Calculated properties

platinum telluride PtTe (space group R3̄m), uniaxially strained by +2% along [11̄00]
functional: LDA
volume: 22.3 Å³/atom
expt.: unstrained PtTe (R-3m): volume = 22.65 Å³/atom (diffraction)

B1 potassium fluoride, +2% [001] uniaxial strain, lateral dimensions fixed
functional: revPBE+D3(BJ)
energy relative to the unstrained cell: 1.533 meV/atom
uniaxial stress, positive in tension: 1.254 GPa

MoTaS₃Se (space group P3m1)
functional: PBE+D3(BJ)
volume: 18.6 Å³/atom

GaB₃N₃P (space group P3m1)
functional: PBE+D3(BJ)
density: 3.290 g/cm³
mean distance to the nearest neighbour: 1.697 Å
lattice constant a: 2.865 Å
lattice constant c: 12.44 Å
mean distance from the Ga site to its 3 nearest neighbours: 1.741 Å

vanadium dioxide (space group Imma), FM state
functional: PBEsol
energy of formation: -2.43 eV/atom
expt.: VO2 (P21/c): formation enthalpy = -2.47 eV/atom (298 K)

copper(I) oxide (space group Pn3̄m), +1.5% (001) biaxial strain
functional: rigid-ion Morse (force field)
lowest optical phonon at the zone centre (negative if imaginary): -50.27 cm⁻¹

strontium yttrium iridium carbide SrYIr₄C₄ (space group F222)
functional: revPBE
volume: 14.7 Å³/atom

TiZrLaKO₆ (space group P2/m), under 6 GPa pressure
functional: PET-OMat-S (machine-learned potential)
volume: 12.8 Å³/atom

CSn₃ (space group Pm)
functional: LDA
density of states within about 0.4 eV of the Fermi level: 0.387 states/eV per atom

Ga₄P₂AsSb (space group P4̄2m)
functional: PBE+D3(BJ)
remark: without LO-TO splitting
top optical phonon: 339 cm-1

Sr2ZrTiO6 (space group Amm2), at 8 GPa
functional: PET-OMat-S (machine-learned potential)
volume: 12.9 Å³/atom

zinc gallium aluminum oxide Zn₆GaAl₃O₁₂ (space group Cm), uniaxially strained by -1% along [001]
functional: MACE-MPA-0 (machine-learned potential)
energy relative to the unstrained cell: 0.426 meV/atom
uniaxial stress, positive in tension: -1.230 GPa